Within DFT-LDA, rhombohedral HfZr [R3̄m, no. 166] is found to have a volume of 21.1 Å³ per atom.

In the lab, CrGe3La (P63/mmc) shows a saturation moment per atom of 0.25 μB (hexagonal). hexagonal CrGe₃La [P6₃/mmc, no. 194] was studied in DFT (PBE), where its net magnetic moment equals 0.26 μB per atom.

tetragonal GeO₈SiZr₂ [I4̄, no. 82] (-0.8% axial strain in the [100] direction) was studied in rigid-ion Morse (force field), where its energy relative to the unstrained cell equals 0.759 meV/atom and its uniaxial stress, positive in tension equals -2.972 GPa.

HfZr3Se8 [R-3m] was studied in DFT (PBEsol), where its volume equals 21.2 Å³ per atom.

As measured, CaSi (Cmcm) has a melting point of 1597 K (handbook value). Within r2SCAN meta-GGA, CrB-type CaSi [Cmcm] is found to have a density of states within about 0.2 eV of the Fermi level of 0.369 states/eV per atom, a mean Fermi velocity of 3.570 10⁵ m/s and a melting point of 1598 K.

monoclinic Cl₆GeK₂Sn [Pm, no. 6] was studied in MS2, where its theoretical smallest direct gap equals 3.311 eV.

tetragonal C₁₄GeSn [P4̄m2, no. 115] was studied in DFT (PBE) (remark: without LO-TO splitting), where its highest zone-center phonon frequency equals 1186 cm⁻¹.

cubic B₄P₃Sb [P4̄3m, no. 215] was studied in HSE06@PBE, where its theoretical smallest direct gap equals 1.593 eV.

Within r2SCAN+D3(BJ), orthorhombic In₃PSb₂ [Imm2, no. 44] is found to have a volume of 31.3 Å³ per atom.

trigonal MgO₄Zn₃ [P3m1, no. 156] ((0001) biaxial strain, ε = -2.4%) was studied in DFT (PBEsol), where its strain normal to the (0001) plane equals 2.420 %.

Within r2SCAN meta-GGA, cubic CdMn₃O₁₂Ru₄ [Im3̄, no. 204] is found to have a net magnetic moment of 0.85 μB per atom.

An atomically thin sheet of SSeZr (in-plane strain: +2%, biaxial) was studied in SevenNet-l3i5+D3(BJ) (machine-learned potential), where its energy relative to the unstrained cell equals 7.608 meV/atom and its mean in-plane stress, positive in tension equals 1.477 N/m.

monoclinic Fe₅Mn [P2/m, no. 10] ((010) biaxial strain, ε = +0.5%) was studied in PET-OMat-S (machine-learned potential), where its volume equals 11.3 Å³ per atom.

Within PBE+D3(BJ), CdI2-type HfS₂ ((0001) biaxial strain, ε = +3%) is found to have a volume of 22.5 Å³ per atom.

Within DFT (PBEsol), trigonal Ge₃Si₂Ta [P3m1, no. 156] is found to have a density of states within about 0.2 eV of the Fermi level of 0.637 states/eV per atom.

orthorhombic B₂Fe₃Ni [Cmcm, no. 63] ((001) biaxial strain, ε = -1%) was studied in r2SCAN meta-GGA, where its density of states within about 0.4 eV of the Fermi level equals 0.489 states/eV per atom, its spin polarisation near the Fermi level equals -37.64 %, its largest spin moment on one atom equals 2.513 μB, its energy relative to the unstrained cell equals 2.407 meV/atom and its mean in-plane stress, positive in tension equals -4.572 GPa.

Within DFT (PBEsol), rhombohedral HfO₆SnZn₂ [R3, no. 146] (+2.4% biaxial (112̄0) strain at constant perpendicular cell length) is found to have a mean electron effective mass of 0.29 electron masses.

In experiments on unstrained AlSb (F-43m), the highest zone-centre phonon is 319 cm⁻¹ (infrared reststrahlen reflectivity). Within DFT (PBEsol), wurtzite AlSb [P6₃mc, no. 186] ((0001) biaxial strain, ε = +1.5%) (remark: without LO-TO splitting) is found to have a highest zone-center phonon frequency of 314 cm⁻¹.

PbSnBr6 [P312] was studied in HSE06 hybrid DFT, where its theoretical band gap equals 2.35 eV.

trigonal BaCa₂S₃ [P3̄m1, no. 164] (same cell size and shape as BaSr₂S₃) was studied in GW (G0W0@PBE), where its theoretical smallest direct gap equals 4.278 eV.

rhombohedral AuIn₄Pt [R3̄m, no. 166] ((0001) biaxial strain, ε = +2.25%) was studied in DFT (PBE), where its density of states within about 0.2 eV of the Fermi level equals 0.364 states/eV per atom, its energy relative to the unstrained cell equals 7.039 meV/atom and its mean in-plane stress, positive in tension equals 2.123 GPa.

Within MACE-MPA-0 (machine-learned potential), TaW2 [Fmmm] (-2.4% biaxial strain in the (001) plane) is found to have a volume of 16.4 Å³ per atom.

Mn3Zn2Al [P4/mmm] was studied in DFT (PBEsol), where its net magnetic moment equals 1.40 μB per atom.

trigonal Ga₈S₃Se₅ [P3m1, no. 156] ((0001) biaxial strain, ε = +1%) was studied in r2SCAN+D3(BJ), where its strain normal to the (0001) plane equals -0.535 %.